Simulation summary

compound & symmetry & system & functional & remark & result & experimental value \\
\hline
orthorhombic Rb₂PdF₃Cl & Amm2 & - & DFT (PBEsol) & - & V/N 22.2 Å³ per atom & - \\
RbSeO2F & P21/m & - & hybrid DFT (HSE06) & - & calculated bandgap 4.88 eV & - \\
cubic PtRh₃Al₄ & Im-3m & - & LAK & - & DOS near E_F (about ±0.2 eV) 0.486 states/eV per atom & - \\
tetragonal TaCoNi₂ & P4/mmm & - & BLYP & - & E_f -0.31 eV/atom & - \\
rhombohedral Sb₃Al₂P₄As & R3m & - & DFT (r2SCAN) & - & DOS near E_F (about ±0.2 eV) 0.084 states/eV per atom & - \\
hexagonal UCoGe & P6₃/mmc & - & PBEsol+SOC & - & net magnetic moment μ 0.45 μ_B/atom & UCoGe (orthorhombic TiNiSi-type, Pnma): saturation moment per atom = 0.01667 μB (single crystal) \\
TlGaSSe & P63mc & - & r2SCAN+D3(BJ) & - & V/N 25.7 Å³ per atom & - \\
tetragonal Ti₃Co₂Cu₂ & I4/mmm & P = 9 GPa & DFT (PBEsol) & doubtful & net magnetic moment μ 0.04 μ_B/atom & - \\
orthorhombic BaYCuS₂Te & Cmcm & - & DFT (PBEsol) & - & electron effective mass 0.69 m_e & - \\
tetragonal LaSr₃Pd & I4mm & - & HSE03 & - & single-crystal elastic constant C44 11.56 GPa; Voigt-Reuss-Hill Poisson ratio ν_VRH 0.245; speed of sound (longitudinal, polycrystalline) 2.890 km/s; transverse elastic wave velocity in the polycrystal 1.680 km/s; θ_D from elastic constants 156.2 K & - \\
InBiSe2 & C2/c & - & SG4 & - & DOS near E_F (about ±0.2 eV) 0.194 states/eV per atom & - \\
tetragonal La₂Ni₄AuSi₃ & P-4m2 & - & DFT (PBEsol) & - & DOS near E_F (about ±0.2 eV) 0.690 states/eV per atom & - \\
monoclinic TiZn₂Al₅ & C2/m & (010) plane strained biaxially by +2%, remaining dimensions unchanged & optPBE-vdW & - & calculated bandgap 0.00 eV & - \\
hexagonal U₂Ta & P6/mmm & - & DFT (LDA) & - & calculated bandgap 0.00 eV & - \\
orthorhombic Ca₂Rh & Pnma & - & OFR2 & doubtful: it includes the strain energy of another functional's geometry & E_f -0.24 eV/atom & - \\
monoclinic Cu₂CdSiSe₂Te₂ & C2 & uniaxial strain ε = -2% along [001] & DFT (PBEsol) & - & V/N 24.4 Å³ per atom & - \\
tetragonal V₄CrRu₃ & P4/mmm & - & PET-OMat-S (machine-learned potential) & - & shear modulus (VRH average) 96.07 GPa; VRH Young's modulus 253.4 GPa; single-crystal elastic constant C11 378.4 GPa; single-crystal elastic constant C12 155.2 GPa; single-crystal elastic constant C13 164.7 GPa; single-crystal elastic constant C33 370.3 GPa & - \\
BaCu2Si & R3m & - & hybrid DFT (HSE06) & - & calculated bandgap 0.00 eV & - \\
PdCo6 & C2/m & - & DFT (PBEsol) & - & E_f 0.06 eV/atom & - \\
trigonal MgCdHg₂Se₄ & P3m1 & (0001) plane strained biaxially by -3%, remaining dimensions unchanged & SOGGA & - & E(ε) − E(0) 19.92 meV/atom; mean biaxial stress (tension positive) -3.952 GPa & - \\
hexagonal TiPt₂CoGe₂ & P-6m2 & - & DFT (r2SCAN) & doubtful & V/N 14.7 Å³ per atom & - \\
La2Co2NiPt & Pmma & Pmma order with 0% unlike pairs & DFT (r2SCAN) & - & DOS near E_F (about ±0.4 eV) 0.744 states/eV per atom; near-E_F spin polarization -27.04 %; highest spin magnetic moment among all atomic sites 1.670 μB & - \\
Hf5Fe & C2/m & +0.5% uniaxial strain along [001] & OFR2 & - & DOS near E_F (about ±0.2 eV) 1.048 states/eV per atom & - \\
monoclinic Ge₂Se₃ & C2/c & - & MGGAC & - & calculated E_g^dir 0.540 eV & - \\